ordered In0.75Ga0.25Sb0.25As0.75 in Amm2 by PBEsol → volume 28.3 Å³ per atom
bcc Nb by PBEsol → density of states within about 0.2 eV of the Fermi level 1.509 states/eV per atom, mean Fermi velocity 5.678 10⁵ m/s, Drude plasma energy (mean over directions) 9.438 eV, resistivity times mean free path, ρλ (mean over directions) 3.823 10⁻¹⁶ Ω m²; vs observed: plasma energy 7.91 eV (from infrared Drude fit, optical), product of resistivity and mean free path 3.7 10⁻¹⁶ Ω m² (the empirical constant of Goodman and Kuhn)